* GaAl (R-3m), -3% biaxial strain in the (0001) plane: LDA+SOC (remark: doubtful) average electron speed at the Fermi level 14.14 10⁵ m/s
* ZrTi3Si4 (Pm, No. 6): r²SCAN electronic density of states near the Fermi level (within about 0.2 eV) 0.277 states/eV per atom
* SrCa3Zn2P4 (Amm2, No. 38): PBE+D3(BJ) V/N 26.0 A^3/atom
* LaMn2Ge2 (I4/mmm, No. 139), -4.5% biaxial strain in the (001) plane, other dimensions held: PBE electronic density of states near the Fermi level (within about 0.2 eV) 0.627 states/eV per atom, spin polarisation near the Fermi level -3.74 %, maximum atom-resolved spin moment 1.947 Bohr magnetons, total energy per atom referenced to zero strain 65.04 meV/atom, ⟨σ_∥⟩ (tension positive) -13.53 GPa [lab value: unstrained LaMn2Ge2 (ThCr2Si2-type tetragonal, I4/mmm): ordered moment 3.13 μB (for Mn, 28 K, powder neutron diffraction)]